formula; space group; system; experiment; theory; remark; result
wurtzite AlN; P63mc; -; C33 389 GPa (wurtzite, 298 K), C44 125 GPa (wurtzite, 298 K), Poisson's ratio 0.25 (hexagonal, ceramic), Vickers hardness 1225 kgf/mm² (298 K), longitudinal speed of sound 10.72 km/s (ceramic, hot pressed, 2 um grains, 1% voids), transverse speed of sound 6280 m/s, or 6.28 km/s (ceramic); PBEsol; -; "elastic constant C33 356.5 GPa; elastic constant C44 111.7 GPa; Poisson's ratio (Hill average) 0.253; Vickers hardness (empirical estimate) 18.09 GPa; longitudinal speed of sound in a polycrystal 10.55 km/s; transverse speed of sound in a polycrystal 6.068 km/s"
ZrAl2SrO6; R32, no. 155; -; -; rigid-ion Morse (force field); without LO-TO splitting; top optical phonon 903 cm⁻¹
Fe3Pt2Co3; P-4m2; -; -; PET-OMat-S (machine-learned potential); -; lowest optical phonon at the zone centre (negative if imaginary) 89.19 cm⁻¹
Zn2VP2O9; I4cm; -; a = 8.922, c = 9.038 Å (tetragonal, powder XRD); PBE+U; -; "lattice constant a 9.049 Å; lattice constant c 9.212 Å"
Ti2PbBaO6; Amm2, no. 38; -0.8% [001] uniaxial strain; -; PBEsol; -; "energy relative to the unstrained cell 0.487 meV/atom; uniaxial stress, positive in tension -1.283 GPa"
NbScMg2O6; P4/mmm, no. 123; -; -; r2SCAN+rVV10; doubtful: it includes the strain energy of another functional's geometry; energy of formation -2.63 eV per atom
Ga2ScYO6; P-3m1, no. 164; ε_biax = -3% in the (10-10) plane; -; r2SCAN; -; mean electron mass 0.39 electron masses
anti-CdI2-type Ti2O; P-3m1; -4.5% biaxial strain in the (0001) plane; -; PBE; -; volume 11.6 Å³ per atom